Simulation summary

delta2-MoN, +3% strain applied along the [11$\bar{2}$0] axis; MACE-MPA-0 (machine-learned potential); strain energy: 12.91 meV/atom; σ$_{uniaxial}$ (tensile > 0): 13.20 GPa
CaTa$_2$O$_6$ in P4$_2$/mnm, +0.8% equibiaxial strain in (100); DFT-PBE; strain energy: 1.276 meV/atom; direction-averaged in-plane stress σ$_{ip}$ (positive for tension): 2.172 GPa
ZrSiC$_2$ in P6$_3$mc, +1.5% equibiaxial strain in (0001); DFT (LDA); m$_h$* (harmonic average over directions): 0.858 mₑ
Bi$_2$RuFeO$_6$ in R3; DFT-r2SCAN; total magnetic moment per atom: 0.6 μ_B/atom
GaAlP$_2$ in P3m1, under 0.5 GPa; DFT-PBE (remark: without LO-TO splitting); highest Γ-point phonon frequency: 428 cm⁻¹
Pb$_2$FeI$_6$ in Fm$\bar{3}$m; SevenNet-l3i5 (machine-learned potential); volume per atom: 33 Å3/atom
wurtzite ZnO, -1.6% equibiaxial strain in (0001); SevenNet-l3i5+D3(BJ) (machine-learned potential); volume per atom: 12 Å3/atom [experiment: unstrained ZnO (P63mc): volume 11.90 Å³/atom (298 K, diffraction)]
Sn$_2$Si$_3$C$_4$Ge in R3m, under 3 GPa; optB88-vdW; mean density of states in a window of roughly ±0.2 eV centred on E$_F$: 0.183 states/eV per atom